Computed values

TiCoAgAl (P4mm), (110) surface, 8.0 Å film
functional: SOGGA
computed band gap: 0.00 eV

Ni3AgSn2Sb(010) surface (Cm), 4.1 Å thick
functional: DFT-r2SCAN
computed band gap: 0.00 eV

K2AgAuC4 (Pmmm)
functional: DD-RSH-CAM
computed band gap: 4.55 eV

ZrNbRuC(11-20) surface (P-6m2), 6.2 Å thick
functional: DFT-PBEsol
computed band gap: 0.00 eV

zinc telluride(11-20) surface (P6422), 9.2 Å thick
functional: DFT-PBEsol
computed band gap: 0.49 eV
observed: bulk ZnTe (F-43m): band gap = 2.39 eV (2 K)

FeIr2Pt (I-4m2), (100) surface, 7.6 Å film
functional: DFT-HSE06
computed band gap: 0.00 eV

Ag2ZnGeS4 (Pmn21)
functional: DFT-HSE06
computed band gap: 1.90 eV
observed: Ag2ZnGeS4 (phase not stated): band gap = 2.5 eV (powder)

WCu4Al3, (110) film, about 8 Å thick
functional: BEEF-vdW
computed band gap: 0.00 eV

CsTlF2 (C2/m), (001) surface, 10.8 Å film
functional: DFT-HSE06
computed band gap: 4.58 eV

CoPdNi4(11-20) surface (P3m1), 7.6 Å thick
functional: DFT-r2SCAN
computed band gap: 0.00 eV

Sc2PBi(11-20) surface (R-3m), 3.8 Å thick
functional: DFT-HSE06
computed band gap: 1.18 eV

Y2ScHf3Ir6 (Immm)
functional: HSE12s
computed band gap: 0.00 eV

YLuO3(11-20) surface (R3c), 5.7 Å thick
functional: DFT-HSE06
computed band gap: 4.81 eV

Sr2RuCuZn6 (C2/m)
functional: DFT-PBEsol
computed band gap: 0.00 eV

BaLaSi2(100) surface (Cmcm), 9.1 Å thick
functional: DFT-r2SCAN
computed band gap: 0.00 eV

LaYCd6 (P4/mmm)
functional: HSE12
computed band gap: 0.00 eV

Ag2In3Sn2(110) surface (C2/m), 8.4 Å thick
functional: SG4
computed band gap: 0.00 eV

Ni2AuSn4 (R-3m), (11-20) surface, 6.3 Å film
functional: HSEsol
computed band gap: 0.00 eV

SrTiO3 (R-3), (11-20) surface, 5.4 Å film
functional: HISS
computed band gap: 5.90 eV
observed: bulk SrTiO3 (perovskite, Pm-3m): band gap = 3.3 eV

TaWCN(11-20) surface (P-6m2), 7.3 Å thick
functional: HISS
computed band gap: 0.00 eV

SrCuInS3 (Cmcm)
functional: DFT-HSE06
computed band gap: 1.61 eV

La3NOS2(110) surface (C2/m), 7.8 Å thick
functional: DFT-HSE06
computed band gap: 2.81 eV

Ag2HgGeSe3Te (Cm)
functional: HSE12
computed band gap: 0.65 eV

SrBiO3 (R3)
functional: DFT-HSE06
computed band gap: 3.03 eV